Calculated properties

Crystal & Space group & Case & Functional & Remark & Result & lab value \\
\hline
Li$_{4}$CaB$_{2}$O$_{6}$ & Pnnm, No. 58 & - & MACE-MPA-0+D3(BJ) (machine-learned potential) & - & E$_{form}$ -2.66 eV/atom & - \\
NiAg & P4/mmm & - & EAM (force field) & - & mean atomic volume 14.5 Å^3/atom & - \\
rock-salt gallium(III) nitride & - & neutral interstitial nitrogen ($\mathrm{N_{i}}$), 32-site supercell & DFT-PBEsol & doubtful: the moment doesn't fit the electron count, so bands are partly filled on this k-mesh & calculated energy separation between the highest filled and lowest empty states 0.000 eV & - \\
3R-MoS2 & R3m & sheet, 2 layers & PBE+D3(BJ) & - & calculated electronic band gap 1.21 eV & - \\
(1 0 0)-oriented Pb$_{4}$SnSeTe$_{4}$ surface & Imm2, No. 44 & d$_{slab}$ = 4.6 Å & DFT-PBE & - & γ$_{surf}$ 0.15 J m⁻² & - \\
(1 1 0)-oriented Al$_{2}$Ru surface & Fm$\bar{3}$m, No. 225 & d$_{slab}$ = 12.2 Å & DFT (LDA) & - & WF 4.67 eV & - \\
BiSbBr$_{6}$ & R3, No. 146 & 2D form, 2L & PBE0@PBE & - & calculated electronic band gap 3.92 eV & - \\
WSSe & R3m, No. 160 & - & HSE06@PBE & - & calculated electronic band gap 1.24 eV & WSSe (R3m): optical gap 1.84 eV (film, 1 layer, photoluminescence band centre) \\
CoNi$_{2}$Si$_{6}$ & P$\bar{3}$m1, No. 164 & - & PET-OMat-S (machine-learned potential) & - & E$_{form}$ -0.41 eV/atom & - \\
ScGaS$_{3}$ & P3m1, No. 156 & - & DFT (LDA) & - & E$_{form}$ -1.48 eV/atom & - \\
β1-NiZn & - & - & DFT-PBEsol & - & E$_{form}$ -0.27 eV/atom & - \\
Ba$_{2}$TiPbO$_{6}$ & Fm$\bar{3}$m, No. 225 & nitrogen substitutional on oxygen (NO), 16.7% N-doped & RPBE & - & total spin moment per cell 1 μB; maximum local spin moment 0.292 μB & - \\
C14 HfAl2 & P63/mmc & (10-10) surface, 4.5 Å film & DFT-PBEsol & - & electronic DOS in a window of about ±0.2 eV centered on the Fermi energy 0.800 states/eV per atom & - \\
CrCl$_{3}$ (chromium trichloride) & P3$_{2}$12, No. 153 & neutral chromium vacancy (VCr) (site 2 of 2), 24-site supercell, μ_Cl at the Cl-rich limit & DFT (LDA) & doubtful: it includes the strain energy of another functional's geometry & formation energy 0.35 eV & - \\
MgZn3S3Se & R3m & - & DFT-PBE & - & mean atomic volume 21.7 Å^3/atom & - \\
GeFe$_{2}$O$_{4}$ & I4$_{1}$/amd, No. 141 & gallium substitutional on germanium (GaGe), 1 of 4 replaced & vdW-DF2 & doubtful: it includes the strain energy of another functional's geometry & ΔE$_{sub}$ -1.62 eV & - \\
TiIr2Al & P4/mmm & neutral O interstitial, 32-atom cell, from the pure elements & DFT-PBE & - & formation energy -0.15 eV & - \\
(1 0 0)-oriented Sr$_{2}$ZrTiO$_{6}$ surface & I4/m, No. 87 & d$_{slab}$ = 11.4 Å & DFT (LDA) & - & ionization energy 6.40 eV & - \\
TiMo$_{7}$N$_{8}$ & P3m1, No. 156 & - & DFT (r2SCAN) & - & electronic DOS in a window of about ±0.4 eV centered on the Fermi energy 0.438 states/eV per atom & - \\
CsCl-type TiOs & - & platinum substitutional on osmium (PtOs), 1 of 16 replaced & DFT-PBEsol & - & electronic DOS in a window of about ±0.4 eV centered on the Fermi energy 0.310 states/eV per atom & - \\
(1 1 1)-oriented CaSr$_{3}$ surface & Pm$\bar{3}$m, No. 221 & d$_{slab}$ = 13.6 Å & SevenNet-l3i5 (machine-learned potential) & - & γ$_{surf}$ 0.11 J m⁻² & - \\
β-titanium(III) chloride & - & zirconium substitutional on titanium (ZrTi), 16.7% Zr-doped & DFT-PBEsol & - & electronic DOS in a window of about ±0.4 eV centered on the Fermi energy 0.466 states/eV per atom & - \\
ScInAl$_{2}$O$_{6}$ & R3, No. 146 & - & GW (G0W0@PBE) & - & calculated electronic band gap 5.26 eV & - \\
SnGeSe$_{2}$ & Pmc2$_{1}$, No. 26 & 2D form, 2L & HSE06@PBE & - & calculated minimum vertical band gap 1.427 eV & - \\
GaAlP$_{2}$ & P3m1, No. 156 & neutral phosphorus vacancy (VP) (next to 3 Al and 1 Ga), 36-site supercell & DFT-PBE & - & mean radial displacement of the defect's first coordination shell (positive outward) -0.166 Å; largest atomic shift in the host crystal 0.198 Å & - \\
AlIn5WO12 & P1 & - & DFT (r2SCAN) & - & average distance from In to its 6 nearest neighbors 2.198 Å & - \\
(11$\bar{2}$0)-oriented PtAu surface & P$\bar{6}$m2, No. 187 & d$_{slab}$ = 7.0 Å & DFT (r2SCAN) & - & mean nearest-neighbour distance 2.664 Å; distance between the top and bottom atomic planes of the slab 5.718 Å; minimum interatomic distance 2.564 Å & - \\
CdZn$_{4}$Se$_{5}$ & Cm, No. 8 & neutral selenium vacancy (VSe) (site 3 of 5), 30-site supercell & DFT-PBEsol & - & calculated maximum gap around the Fermi energy 1.024 eV; calculated energy separation between the highest filled and lowest empty states 1.024 eV & Cd0.2Zn0.8Se (alloy, zincblende, F-43m): band gap 2.37 eV (film, 300 K, spectroscopic ellipsometry) \\
Si$_{5}$C$_{4}$Ge & Cm, No. 8 & neutral interstitial germanium ($\mathrm{Ge_{i}}$), 30-site supercell & DFT-PBEsol & - & largest atomic shift in the host crystal 2.044 Å & - \\
LuBi2O4Cl & P4/mmm & Ti substituting for Bi, 25% Ti & DFT (LDA) & - & total spin moment per cell 0.988 μB; maximum local spin moment 0.674 μB & - \\
Cu$_{2}$WP$_{2}$Cl$_{2}$ & - & tantalum substitutional on tungsten (TaW) in a sheet, 1 of 4 replaced & PW91 & doubtful & conduction band minimum below the vacuum level 4.34 eV & - \\
PtAl2 & I4/mmm & Ag substituting for Pt, under +1% of biaxial strain in the (001) plane, 1 in 8 & DFT-PBEsol & - & unit-cell parameter a 4.211 Å; cell length c 5.861 Å; ⟨d⟩ from the doped site to its 8 NNs 2.638 Å; ΔV/V (per-atom volumes) 0.634 % & - \\